Computed values

r2SCAN run on Na2S2O6·2H2O (Pnma) finished: mean on site force constant (Na) = 52 N/m, mean on site force constant (H) = 282 N/m, mean on site force constant (S) = 1160 N/m, mean on site force constant (O) = 419 N/m
r2SCAN run on BaSi2O5 (Pnma) finished: vibrational free energy (50 K) = 87 meV/atom, vibrational free energy (100 K) = 85 meV/atom, vibrational free energy (200 K) = 75 meV/atom, vibrational free energy (298 K) = 58 meV/atom, vibrational free energy (600 K) = -25 meV/atom, vibrational free energy (1000 K) = -187 meV/atom
r²SCAN+rVV10 run on KCdAs (P4/nmm), T/K = 300 finished: frequency below which heat is carried (50%) = 37 cm-1, frequency below which heat is carried (90%) = 112 cm-1
r²SCAN+SOC run on Ag2GeTe3 (Cmc2_1) (remark: The undoped crystal's own electrons and holes change the coefficient by 10 μV/K or more up to 10¹⁸ per cm³ at 300 K, up to 10¹⁹ at 600 K and up to 10²⁰ at 900 K, and the second set's often at heavier doping and lower temperature too. Those values, of which some even have their sign reversed, hang on the gap, and on giving electrons and holes the same relaxation time. r2SCAN usually makes a gap too narrow. HSE06 gives these bands a gap of 0.44 eV) finished: undoped conductivity over relaxation time (a, 300 K) = 0.042 ×10¹⁸ per Ω m s, undoped conductivity over relaxation time (a, 600 K) = 0.39 ×10¹⁸ per Ω m s, undoped conductivity over relaxation time (a, 900 K) = 1.3 ×10¹⁸ per Ω m s, undoped conductivity over relaxation time (b, 300 K) = 0.046 ×10¹⁸ per Ω m s, undoped conductivity over relaxation time (b, 600 K) = 0.48 ×10¹⁸ per Ω m s, undoped conductivity over relaxation time (b, 900 K) = 1.8 ×10¹⁸ per Ω m s
r2SCAN run on Nd2RhSi3 (P6/mmm) finished: resistivity at 300 K (a) = 45 μΩ cm, resistivity at 300 K (c) = 53 μΩ cm
r²SCAN+SOC run on CuPt-ordered InGaAs2, positive charge carriers (holes) (remark: The undoped crystal's own electrons and holes change the coefficient by 10 μV/K or more up to 10¹⁸ per cm³ at 300 K, up to 10¹⁹ at 600 K and up to 10¹⁹ at 900 K, and the second set's often at heavier doping and lower temperature too. Those values, of which some even have their sign reversed, hang on the gap, and on giving electrons and holes the same relaxation time. r2SCAN usually makes a gap too narrow. HSE06 gives these bands a gap of 0.38 eV) finished: highest power factor over relaxation time (300 K) = 6.8 ×10¹⁰ W/(m K² s), highest power factor over relaxation time (600 K) = 24 ×10¹⁰ W/(m K² s), highest power factor over relaxation time (900 K) = 46 ×10¹⁰ W/(m K² s)
r2SCAN run on CdAsP (I2_12_12_1) (remark: signs depend on the cell's orientation) finished: Pockels coefficient (r63) = 0.56 pm/V, Pockels coefficient (r41) = 0.23 pm/V, Pockels coefficient (r52) = 0.03 pm/V
r2SCAN run on Tb3Si2S8I (C2/c), T/K = 300 finished: cubic forces at classical thermal displacements percent of harmonic = 16, four phonon percent of heat carrying phonons scattering = 14, tunnelling percent of conductivity = 30
r2SCAN run on NdMgSi2 (I4_1/amd) finished: mean on site force constant (Nd) = 99 N/m, mean on site force constant (Mg) = 81 N/m, mean on site force constant (Si) = 140 N/m
r²SCAN+SOC run on anti-CdCl2-type Cs2O, negative charge carriers (e⁻) finished: Seebeck coefficient at 300 K (doping 1e+18 per cm³) = -369 μV/K, Seebeck coefficient at 300 K (doping 1e+19 per cm³) = -182 μV/K, Seebeck coefficient at 300 K (doping 1e+20 per cm³) = -54 μV/K
r2SCAN run on Ca2RuO4 (Pbca) finished: rms displacement along one axis at 298 K (Ca) = 0.085 Å, rms displacement along one axis at 298 K (Ru) = 0.063 Å, rms displacement along one axis at 298 K (O) = 0.086 Å
HSE06+SOC run on KCu3Se2 (C2/m), positive charge carriers (holes) finished: highest power factor over relaxation time (300 K) = 16 ×10¹⁰ W/(m K² s), highest power factor over relaxation time (600 K) = 27 ×10¹⁰ W/(m K² s), highest power factor over relaxation time (900 K) = 41 ×10¹⁰ W/(m K² s)
r²SCAN+rVV10 run on CdZnTe2 (I-42d), at 300 K finished: lattice thermal conductivity = 5.3 W/(m K), isotopically pure lattice thermal conductivity = 5.4 W/(m K), lattice thermal conductivity in 100 nm grains = 2.4 W/(m K), lattice thermal diffusivity = 4.1 mm²/s, isochoric heat capacity = 1.29 MJ/(m³ K), heat capacity weighted anharmonic linewidth percent of frequency = 1.5 [experiment: Cd0.5Zn0.5Te (alloy, F-43m): thermal conductivity 2.473 W/(m K) (295 K, photopyroelectric diffusivity and effusivity)]
HSE06+SOC run on CaSb2Te4 (R-3m), negative charge carriers (e⁻) finished: Seebeck coefficient at 900 K (doping 1e+18 per cm³) = -244 μV/K, Seebeck coefficient at 900 K (doping 1e+19 per cm³) = -296 μV/K, Seebeck coefficient at 900 K (doping 1e+20 per cm³) = -153 μV/K
HSE06+SOC run on SrWON2 (P1), positive charge carriers (holes) finished: highest power factor over relaxation time (300 K) = 13 ×10¹⁰ W/(m K² s), highest power factor over relaxation time (600 K) = 26 ×10¹⁰ W/(m K² s), highest power factor over relaxation time (900 K) = 37 ×10¹⁰ W/(m K² s)
r2SCAN run on NiPdP (P-62m) finished: highest phonon energy = 45 meV